Br2Li2ORb2 [I4/mmm] was studied in LC-ωPBE, where its computed direct gap E_g,dir equals 8.593 eV.

BeCu2GeTe4 [I-42m] was studied in PET-OMAD-S (machine-learned potential), where its formation energy per atom equals -0.10 eV atom⁻¹.

ordered Sn0.25Ge0.75 [Imm2] was studied in PBEsol, where its largest normal-mode wavenumber at the simulation cell's Brillouin-zone center equals 259.3 cm^-1.

BrSSb2ScSe3 [Cm] was studied in TASK, where its computed band gap equals 1.96 eV.

Within r²SCAN+rVV10+SOC, Ir7NiTa4 [C2/m] is found to have a computed band gap of 0.00 eV.

InSe3 [P1] was studied in HLE17, where its computed band gap equals 1.03 eV.

NaORb5STe [P4mm] was studied in HSE06, where its computed direct gap E_g,dir equals 2.115 eV.

Cu2GaZr [Fm-3m] was studied in HSE06, where its incompressibility equals 134 GPa.

CNV4 [P-3m1] was studied in BEEF-vdW, where its electronic DOS in a window of about ±0.2 eV centered on the Fermi energy equals 0.587 states/eV per atom.

AgCu2PTe4 [I-42m] was studied in PET-MAD-S 1.6 (machine-learned potential), where its C44 equals 26.31 GPa, its isotropic Poisson ratio (VRH) equals 0.332, its isotropic aggregate V_P equals 3.618 km s⁻¹, its shear sound speed (polycrystalline) equals 1.814 km s⁻¹ and its elastic Debye temperature θ_D equals 201.9 K.

Within HSE06, Ge2Si [I-4m2] (+3% shear strain between [001] and [110]) is found to have a computed band gap of 0.90 eV.

BeHgS3Zn [P3m1] was studied in r²SCAN, where its mass per unit volume equals 5.215 g/cm³, its mean NN distance equals 2.244 Å, its lattice parameter along the a axis equals 3.775 Å, its lattice constant c equals 9.577 Å and its average of the 4 shortest interatomic distances from the Be site equals 2.216 Å.

TiMo2Pt [P42/mmc] was studied in MACE-MPA-0 (machine-learned potential), where its average volume per atom equals 15.7 Å3/atom.

Within r²SCAN+D4, C2LiLuO6 [R-3] (under uniaxial strain of +2.4% in the [0001] direction) (remark: without LO-TO splitting) is found to have a maximum zone-center phonon frequency (no LO-TO splitting) of 1446 cm^-1.

Within r²SCAN, PtRh [P4/mmm] is found to have a lattice parameter along the a axis of 2.739 Å, a lattice constant c of 3.865 Å, a mass per unit volume of 17.07 g/cm³, a mean NN distance of 2.736 Å and a shortest distance between rhodium and a neighbouring atom of 2.736 Å.

Ag2GeHgSe2Te2 [Fmm2] (uniaxial ε_[100] = +3%, ε_⊥ = 0) was studied in SG4 (remark: without LO-TO splitting), where its maximum zone-center phonon frequency (no LO-TO splitting) equals 230 cm^-1.

Within r²SCAN, anatase HfO2 (external pressure of 3 GPa) is found to have an average volume per atom of 13.6 Å3/atom. Measurements on HfO2 (P21/c) at ambient pressure find a volume of 11.53 Å³/atom (diffraction).

Within r²SCAN, Ge2Pt3Sn [P6/mmm] (lattice fixed to that of SnCo3Ge2) is found to have an electronic DOS in a window of about ±0.2 eV centered on the Fermi energy of 0.482 states/eV per atom.

BiIn4Sb3 [P-43m] was studied in revTPSS, where its average volume per atom equals 35.9 Å3/atom.

C54 Al2Ru (external pressure of 2 GPa) was studied in PBEsol, where its lattice parameter along the a axis equals 4.684 Å, its b-axis length equals 7.942 Å, its lattice constant c equals 8.745 Å, its mass per unit volume equals 6.330 g/cm³, its mean NN distance equals 2.559 Å and its shortest Ru–neighbor distance in the first coordination shell equals 2.559 Å. In the lab, Al2Ru (Fddd) shows a = 4.715 Å (on the paper's own axes). In the lab, Al2Ru (Fddd) at ambient pressure shows a density of 6.206 g/cm³ (X-ray).

Within EAM (force field), CuMo2Ti [F-43m] is found to have an average volume per atom of 15.6 Å3/atom.

NaSSeY [R3m] was studied in PBEsol, where its mass per unit volume equals 3.940 g/cm³, its mean NN distance equals 2.808 Å, its lattice parameter along the a axis equals 4.009 Å, its lattice constant c equals 20.25 Å and its average of the 6 shortest interatomic distances from the Na site equals 2.951 Å.

Ge2LaNi2Ti [P-3m1] was studied in MACE-MPA-0 (machine-learned potential), where its average volume per atom equals 17.6 Å3/atom.

Mn3Ge [Fm-3m] was studied in r²SCAN, where its net magnetic moment μ equals 2.58 μB per atom. Experimentally, Mn3Ge (D0_22, I4/mmm) has a saturation moment per atom of 0.23 μB (298 K, composition Mn3.4Ge).